Simulation summary

With r2SCAN, we obtain for monoclinic Al5Si18C20PN4 in Pm a G-modulus of 182 GPa and a tensile modulus of 428 GPa.

Calculations on the trigonal Hf3CoIrCuInSb2(10-14) surface in P3m1 (nonmagnetic calculation) with r2SCAN (remark: may be polar) yield a surface energy of 1.85 J m⁻².

Calculations on tetragonal AgCuCdGeSe4 in I-4 with r²SCAN+rVV10 yield a formation energy of -0.37 eV atom⁻¹.

Calculations on trigonal K2Na2BaSrO4 in P-3m1 with r2SCAN yield a bulk modulus B of 40 GPa.

With HSE06, we obtain for chalcopyrite In0.5Ga0.5As an atomic volume of 25.5 Å3/atom.

Experimentally, V2O5 (orthorhombic, Pmmn) has a formation enthalpy of -1558 kJ/mol, or -2.307 eV/atom (298 K). With r²SCAN+U, we obtain for tetragonal V2O5 in P4_2/mbc a formation energy of -2.27 eV atom⁻¹.

When NiV2O6 (P-1) is measured, the volume is 10.88 Å³/atom (diffraction). With r2SCAN, we obtain for NiV2O6 in P-1 an atomic volume of 10.7 Å3/atom.

With r2SCAN, we obtain for the (211) surface of Hf2MnIr in P4/mmm (no spin) a surface energy of 2.61 J m⁻².